Calculations on CsCl-type YZn with revPBE yield an electronic DOS in a window of about ±0.2 eV centered on the Fermi energy of 1.127 states/eV per atom and an average Fermi velocity of 3.047 10⁵ m/s. Calculations on GePt$_6$Si (P4/mmm, tetragonal) (under 1.5 GPa) with vdW-DF-cx yield an electronic DOS in a window of about ±0.2 eV centered on the Fermi energy of 0.361 states/eV per atom. With r²SCAN, we obtain for K$_2$NbO$_6$Ta (R3m, rhombohedral) (-3% isotropic strain within the (11$\bar{2}$0) plane) a volume per atom of 12.4 A^3/atom. With PBEsol, we obtain for Zr2NiZnGe2 (Immm) an electronic DOS in a window of about ±0.2 eV centered on the Fermi energy of 0.409 states/eV per atom. With HSE06, we obtain for a free-standing 2D crystal of S$_4$SnZr an E$_{vac}$ − E$_{CBM}$ of 5.99 eV. Calculations on AsMgNa (P4/nmm, tetragonal) (under 2 GPa) with PBEsol yield a ΔV/V of -4.939 %. Calculations on Se$_4$SnV (P$\bar{3}$m1, trigonal) (uniaxial [11$\bar{2}$0] strain of +0.75%) with PBE+D3(BJ) yield an average strain perpendicular to the loading direction of -0.263 %. Calculations on hexagonal ReVS4 (P-6m2) (on the lattice of MoReS4) with rev-vdW-DF2 yield an average distance from each atom to its closest neighbor of 2.377 angstrom and an average V-site bond length (6 nearest neighbors) of 2.352 angstrom. Calculations on InAlPAs (P3m1) with PET-MAD-S 1.6+D3(BJ) (machine-learned potential) yield a ΔE$_f$ of -0.46 eV per atom. With PBEsol, we obtain for AlAs$_3$In$_3$Sb (R3m, rhombohedral) an a of 4.306 angstrom, a unit-cell edge length c of 42.45 angstrom, a mass per unit volume of 5.246 g/cm³ and an average distance from each atom to its closest neighbor of 2.620 angstrom. Calculations on Hf$_3$O$_8$Zr (Cmmm, orthorhombic) with PBE0@PBE yield a computed band gap of 6.18 eV. With PET-OMat-S (machine-learned potential), we obtain for Zr3TiC4 (Pm-3m) a volume per atom of 12.4 A^3/atom. Calculations on SnGeS2 (P4/mmm) with PET-OMAD-S (machine-learned potential) yield a ΔE$_f$ of -0.34 eV per atom. With HSEsol, we obtain for a free-standing 2D crystal of zirconium diselenide an E$_{vac}$ − E$_{CBM}$ of 5.05 eV. Calculations on Al$_3$As$_3$Mn$_6$Zr (P$\bar{6}$m2, hexagonal) with PET-OMat-S (machine-learned potential) yield a compression modulus of 137 GPa. Calculations on Mg2PCl (R3m) with PBE yield a wavenumber of the lowest-lying optical phonon at the Brillouin zone centre (negative if imaginary) of 68.49 cm-1. With PBE+D3(BJ), we obtain for InS (P63/mmc) an elastic stiffness constant C$_{33}$ of 37.49 GPa and an elastic stiffness constant C$_{44}$ of 9.94 GPa. With r²SCAN, we obtain for CaClMgN (I$\bar{4}$m2, tetragonal) a volume per atom of 17.1 A^3/atom. With HSE06@PBE, we obtain for silicon diselenide (I$\bar{4}$2d, tetragonal) a computed E$_g$ (direct) of 3.224 eV. Calculations on HfN$_3$Ta$_2$ (P$\bar{6}$, hexagonal) with LDA yield a volume per atom of 11.4 A^3/atom. With GFN1-xTB (tight binding), we obtain for GeSi3C6 (R3m) an electronic DOS in a window of about ±0.2 eV centered on the Fermi energy of 0.161 states/eV per atom. With PBE, we obtain for InAlGaP3 (Cm) a volume per atom of 22.6 A^3/atom. Calculations on Pb$_2$W (P6$_2$22, hexagonal) with TPSS (remark: doubtful) yield an electronic density of states at the Fermi level N(E$_F$) of 0.636 states/eV per atom. Calculations on Ga$_2$GeTe$_4$ (R$\bar{3}$m, rhombohedral) with LDA yield a volume per atom of 26.1 A^3/atom. Calculations on CuSn$_4$ (Ccce, orthorhombic) with PET-MAD-S 1.6 (machine-learned potential) (remark: doubtful: it relaxed to a cell whose proportions differ from the given one's by over 8%) yield a wavenumber of the lowest-lying optical phonon at the Brillouin zone centre (negative if imaginary) of 28.30 cm-1. With PBE, we obtain for HfO$_6$Pb$_2$Zr (Pmm2, orthorhombic) (uniaxial [001] strain of -1.6%) a volume per atom of 14.6 A^3/atom. With MACE-MPA-0 (machine-learned potential), we obtain for HgPb$_6$Se$_8$Zn (P2/m, monoclinic) (+1.2% isotropic strain within the (001) plane) a volume per atom of 30.6 A^3/atom. With PBE, we obtain for barium titanate (Amm2, orthorhombic) a volume per atom of 13.4 A^3/atom. When BaTiO3 (Amm2) is measured, the volume is 12.85 Å³/atom (diffraction). Calculations on ZrCo6Ge6 (P6/mmm) (-0.8% biaxial strain in the (11-20) plane) with LDA yield a lattice strain Δd/d$_0$ of the (11$\bar{2}$0) planes of 0.564 %. Calculations on CoAl (R-3m) (+2% biaxial strain in the (0001) plane) with PBE yield a magnetization M of 0.35 μB/atom. Calculations on tetragonal zirconia with r²SCAN (remark: without LO-TO splitting) yield a maximum zone-center phonon frequency (no LO-TO splitting) of 647 cm-1. As measured, it has a highest zone-centre phonon of 648 cm⁻¹ (tetragonal, powder, Raman spectroscopy). Calculations on MoO$_6$S (Pmn2$_1$, orthorhombic) (under 0.5 GPa) with rev-vdW-DF2 yield a volume per atom of 13.4 A^3/atom. Measurements on MoO6S (C2/c) at ambient pressure find a volume of 14.02 Å³/atom (diffraction).